Calculated properties

When Ba(N₃)F (P4/nmm) is calculated with DFT-HSE06, the formation energy is -1.26 eV per atom.
We ran DFT-r2SCAN on Ta₂Ge (P6̄2m) and found that its formation energy is -0.26 eV per atom.
When KHI₂ (Immm) is calculated with r2SCANh, the formation energy is -0.83 eV per atom.
When LiNi₃AlO₈ (R3̄m) is calculated with r2SCAN+U, the formation energy is -1.44 eV per atom.
We ran DFT-r2SCAN on Ti₇NbN₈ (R3̄m) and found that its formation energy is -1.87 eV per atom.
As measured, MgO (Fm-3m) has a formation enthalpy of -601.6 kJ/mol, or -3.118 eV/atom (298 K, microcrystal). We ran DFT-r2SCAN on MgO (magnesium monoxide) (Fm3̄m) and found that its formation energy is -2.97 eV per atom.
We ran DFT-PBEsol on CaZn₂Ga₂Ge₂ (P3̄m1) and found that its formation energy is -0.23 eV per atom.
In experiments on BiTeCl (P63mc), the formation enthalpy is -165 kJ/mol, or -0.571 eV per atom (give or take 0.023, at 298 K, from vapour pressures). We ran r2SCAN+rVV10 on BiTeCl (bismuth tellurium chloride) (P6₃mc) and found that its formation energy is -0.72 eV per atom.
When BiScCl₆ (C2) is calculated with DFT-r2SCAN, the formation energy is -1.80 eV per atom.
We ran r2SCAN+U on Ba₂TaVO₆ (I4/mmm) and found that its formation energy is -3.23 eV per atom.
When LiFeAs (lithium iron arsenide) (I4̄m2) is calculated with DFT-r2SCAN, the formation energy is -0.29 eV per atom.
We ran DFT-r2SCAN on BaSc₂Si₂O₈ (R3̄) and found that its formation energy is -3.35 eV per atom.
When CaYSi₄ (I4̄m2) is calculated with DFT-r2SCAN, the formation energy is -0.49 eV per atom.
When GeSeS (P2₁/c) is calculated with vdW-DF-cx, the formation energy is -0.26 eV per atom.
We ran DFT-r2SCAN on Ta₄WSi₃ (I4/mcm) and found that its formation energy is -0.58 eV per atom.
When Na₃F₂ (R3̄m) is calculated with DFT-r2SCAN, the formation energy is -2.29 eV per atom.